DFT results

Ag9Al5Si in R3 by PET-OMAD-S (machine-learned potential) -> average volume per atom 17.5 Å3/atom
AlC2GeMo4 in P-6m2, -2.4% equibiaxial strain in (10-10) by PET-OMat-S (machine-learned potential) -> elastic strain energy 15.83 meV per atom, average in-plane normal stress (+ tensile, − compressive) -7.993 GPa
C5Nb2Si3 in I-4m2, -2.4% equibiaxial strain in (001) by DFT-PBEsol -> average volume per atom 11.4 Å3/atom
CsCl-type BaO in Pm-3m by DFT-PBEsol -> average volume per atom 17.9 Å3/atom
N6VW5 in P3m1 by DFT-r2SCAN -> average volume per atom 11.5 Å3/atom
HgP2 in P6_3/mmc by rev-vdW-DF2 -> average volume per atom 22.7 Å3/atom
TaV5 in P-3m1 by OFR2 -> average volume per atom 13.9 Å3/atom
In8RhU2 in P4/mmm by DFT-PBEsol (remark: not the ground state) -> ΔEf -0.10 eV/atom
Ge2H6O2S in Cmcm, uniaxial strain ∥ [010]: -2.25% by rVV10 -> average volume per atom 13.6 Å3/atom
Co7Cu5 in P3m1 by PBEsol+DMFT -> max. long-lived d moment (PM state) 0.925 Bohr magnetons, largest instantaneous d-shell magnetic moment 1.622 Bohr magnetons, quasiparticle mass enhancement factor m*/mb 2.341
zinc tungstate (ZnWO4) in P2/c by DFT-HSE06 -> average volume per atom 11.1 Å3/atom [lab value: volume 11.07 Å³/atom (293 K, diffraction)]
C7H7ClO4 in P-1, at 2 GPa by r2SCAN+D3(BJ) -> calculated band gap 2.65 eV
Mg6GeO8 in Fm-3m, +1.6% biaxial strain in the (001) plane, other dimensions held by DFT-HSE06 (remark: doubtful: two programs disagree under PBEsol) -> directional harmonic mean hole mass ⟨1/mh*⟩⁻¹ 1.357 m₀
Ni2Sn2VY in R3m by MACE-MPA-0 (machine-learned potential) -> C44 34.85 GPa, ν (Hill average) 0.326, polycrystalline P-wave velocity 4.462 km s⁻¹, transverse elastic wave velocity in the polycrystal 2.267 km s⁻¹, Debye temperature from elastic constants 281.1 K
GeSi4C4Sn in I-4 by r2SCAN+D3(BJ) -> calculated minimum direct energy gap 1.425 eV
CrB-type GeY by DFT-PBEsol -> calculated band gap 0.00 eV [lab value: band gap 0 eV (metallic, no gap)]
CrMg3 in I4/mmm by DFT-r2SCAN -> magnetic moment 1.07 μ_B/atom
Co2B in P63/mmc by MACE-MPA-0 (machine-learned potential) (remark: without LO-TO splitting) -> ω_max(Γ) 616 1/cm
GaInN4SnZn in Amm2, ordered Cm structure with 50% unlike-atom pairs by PET-OMat-S (machine-learned potential) -> compression modulus 130 GPa
Br4Cl2Cs2Ru in I4/mmm by v2-sregTM -> magnetic moment 0.22 μ_B/atom
Ag2BeSSnTe3 in P1 by rMGGAC -> median photon energy hν for optical transitions 4.715 eV
carbon dioxide (CO2) in P4_2/mnm by DFT (LDA) -> electron effective mass m* 0.83 m₀
Rb2CaSn2Se4 in C2/m by DFT-r2SCAN -> ΔEf -1.22 eV/atom
C13H6Cl2N3O2 in P2_1/c, -4.5% equibiaxial strain in (001) by HSE06+D3 -> calculated band gap 1.26 eV